Simulation summary

Formula	Symmetry	Functional	Remark	Mean atomic volume [Å3/atom]	lab value
Ge2Mg2SeS2Te	Cm, no. 8	PET-MAD-S 1.6 (machine-learned potential)	-	22	-
Cd3ZnZr8O2	P1, no. 1	HSE06	-	19	-
Cd2SeTe	I-42d, no. 122	PBEsol	-	31	-
Sb2STe2	Pm, no. 6	rVV10	-	31	-
LaScCu3Ni	P3m1	PET-OMat-S (machine-learned potential)	-	18	-
BaPb5HfO8	Immm	SevenNet-0 (machine-learned potential)	-	19	-
Zn4SiGe3As8	C2	PBEsol	-	22	-
MnCrIr6	P-6m2	r2SCAN	-	14	-
SrAgGa6	P4/mmm	HSE12s	-	21	-
CdMgLi2As2	P-4m2, no. 115	LDA	-	19	-
BeLi2Si	Imm2, no. 44	optB88-vdW	-	12	-
Ni2PdPtFe2	P4/mmm, no. 123	EAM (force field)	doubtful: it relaxed to a cell whose proportions differ from the given one's by over 8%	12	-
ZnAgCr4Se8	F-43m, no. 216	PET-OMat-S (machine-learned potential)	-	22	-
Ti4Mg2CN	P-3m1, no. 164	PBEsol	-	15	-
Zn4Ag2Ba3	C2/m, no. 12	PBEsol	-	27	-
In2Cu2Pb3	P2/m, no. 10	PBEsol	-	23	-
PbGaIO6	P312, no. 149	r²SCAN+rVV10	-	14	-
Zr2Ti2Fe2As3	Amm2	HSE06	-	15	-
CdPSe2S	C2/m, no. 12	rVV10	-	25	-
Ca5Mg	P-6m2	PET-OMAD-S (machine-learned potential)	-	38	-
Ni2PdRuB2	Fmm2, no. 42	SevenNet-l3i5 (machine-learned potential)	-	10	-
Te4AsP3S2	Cm	LDA	-	23	-
HP3-silicon disulfide	-	revTPSS	-	22	volume = 21.34 Å³/atom (diffraction)
Y2SiS	I41/amd, no. 141	r2SCAN	-	23	-